Simulation summary

[DFT (r2SCAN)] Pt₂Pd₃Ge₂Sn₃ (P3m1): mean atomic volume = 20.1 Å³/atom
[DFT (PBE)] MnCoTe₂ (P-3m1): mean nearest-neighbour (NN) spacing = 2.695 Å, lattice parameter c = 5.376 Å, avg. NN distance at the Co site (8 neighbors) = 2.699 Å
[DFT (LDA)] Ba₂ZnN₂ (I4/mmm): softest optical mode frequency at q = 0 (negative if unstable) = 74.22 cm⁻¹
[DFT (PBEsol)] Zr₄Al₂CN (P312): formation energy from the elements = -0.99 eV atom⁻¹
[revPBE] Pb₂ZrGeO₆ (Amm2), -3.6% equibiaxial strain in (100): mean atomic volume = 13.8 Å³/atom
[GW (G0W0@PBE)] zinc-blende indium phosphide, applied [110]–[001] shear of +2.4%: calculated smallest direct gap = 1.116 eV; vs expt.: unstrained InP (zinc-blende, F-43m): band gap 1.29 eV
[MEAM (force field)] fcc calcium (Fm-3m): mean atomic volume = 43.4 Å³/atom; vs expt.: volume 43.63 Å³/atom (299 K, diffraction)
[DFT (LDA)] hexagonal molybdenum phosphide, uniaxially strained by +2.4% along [11-20]: near-Fermi-level density of states (DOS, window half-width ≈ 0.2 eV) = 0.429 states/eV per atom, mean carrier speed at the Fermi energy = 5.792 10⁵ m/s
[hybrid DFT (HSE06)] Na2NiAlF7 (Imma), +2.4% shear strain between [100] and [001]: net spin moment = 0.18 μB per atom; vs expt.: unstrained Na2NiAlF7 (Imma): saturation moment per atom 0.00755 μB (spontaneous moment, extrapolated to 0 K, magnetisation)
[rVV10] Ga₂NI (P3m1): mass density = 5.162 g/cm3, mean nearest-neighbour (NN) spacing = 2.535 Å, length of lattice vector a = 3.320 Å, lattice parameter c = 37.79 Å, avg. NN distance at the N site (3 neighbors) = 1.919 Å
[GLLB-SC] cubic lithium antimonide: electron effective mass = 0.36 mₑ
[DFT (LDA)] HgSnSTe (P4/mmm): near-Fermi-level density of states (DOS, window half-width ≈ 0.2 eV) = 0.375 states/eV per atom, mean carrier speed at the Fermi energy = 7.074 10⁵ m/s
[DFT (PBEsol)] Sc₂In₃AlN₆ (Amm2), uniaxially strained by +3% along [010]: electron effective mass = 0.18 mₑ
[DFT (PBEsol)] Ba₂PdWO₆ (Fm-3m), cell parameters taken from Ba₂NiWO₆: bulk elastic modulus = 204 GPa
[DFT (PBEsol)] SnH2 (I4/mmm): calculated band-gap energy = 0.00 eV
[DFT (PBEsol)] vesignieite BaH₂Cu₃V₂O₁₀ (C2/m): mean atomic volume = 11.5 Å³/atom; vs expt.: volume 11.64 Å³/atom (diffraction)
[WC] Sn₄C₃Ge (R3m) (remark: doubtful: it includes the strain energy of another functional's geometry): formation energy from the elements = 0.79 eV atom⁻¹
[DFT (PBE)] cesium oxide (Cs₂O) (R-3m), applied [0001]–[1-100] shear of +3%: mean nearest-neighbour (NN) spacing = 2.881 Å, shortest O nearest-neighbour distance = 2.881 Å, first-shell O bond distance (max.) = 2.881 Å
[SevenNet-l3i5 (machine-learned potential)] MoNbCN (P4/mmm): formation energy from the elements = -0.36 eV atom⁻¹
[DFT (PBE)] Zr₂CrCN₂ (P-3m1): orientationally averaged ρλ figure of merit = 13.55 10⁻¹⁶ Ω m², ρ0λ within the basal plane = 13.14 10⁻¹⁶ Ω m², (ρλ)_c = 14.45 10⁻¹⁶ Ω m²
[DFT (LDA)] fluorite-type tin dioxide: mass density = 7.892 g/cm3, mean nearest-neighbour (NN) spacing = 2.176 Å, length of lattice vector a = 5.024 Å, avg. NN distance at the Sn site (8 neighbors) = 2.176 Å; vs expt.: SnO2 (rutile, P42/mnm): density 6.994 g/cm³
[AM05] B2 RuAl (Pm-3m): mean atomic volume = 13.2 Å³/atom; vs expt.: volume 13.39 Å³/atom (diffraction)
[DFT (PBEsol)] Fe₂Co₃Pt₃ (P4mm): formation energy from the elements = -0.10 eV atom⁻¹
[MACE-MPA-0 (machine-learned potential)] Pb₄Bi₂O₉ (P-3m1): mean atomic volume = 17.1 Å³/atom
[DFT (r2SCAN)] ordered Ge₀.₇₅Si₀.₂₅ (R3m), +2.4% equibiaxial strain in (11-20): softest optical mode frequency at q = 0 (negative if unstable) = 76.43 cm⁻¹
[DFT (r2SCAN)] BaSrZrTiO₆ (F-43m): mean atomic volume = 13.4 Å³/atom
[TPSS] ordered PdGe₀.₂₅Si₀.₇₅ (R3): near-Fermi-level density of states (DOS, window half-width ≈ 0.2 eV) = 0.292 states/eV per atom
[DFT (PBEsol)] cubic cadmium telluride (remark: doubtful): ⟨ε∞⟩ = 9.388; vs expt.: electronic permittivity 7.3 (single crystal, 293 K, polished on cloth, infrared reflectivity)
[DFT (PBEsol)] CuInSi₂O₆ (C2/c): mean atomic volume = 14.4 Å³/atom
[WC] TaVC₂ (R-3m): near-Fermi-level density of states (DOS, window half-width ≈ 0.2 eV) = 0.401 states/eV per atom, mean carrier speed at the Fermi energy = 5.007 10⁵ m/s
[DFT (PBE)] titanium aluminum carbide 312 MAX phase: near-Fermi-level density of states (DOS, window half-width ≈ 0.4 eV) = 0.329 states/eV per atom
[HSE06@PBE] CuPt-ordered Ga2PAs (R3m), +1.5% biaxial strain in the (11-20) plane, other dimensions held: calculated band-gap energy = 1.51 eV; vs expt.: unstrained Ga2PAs (alloy, F-43m): band gap 2.0 eV (300 K)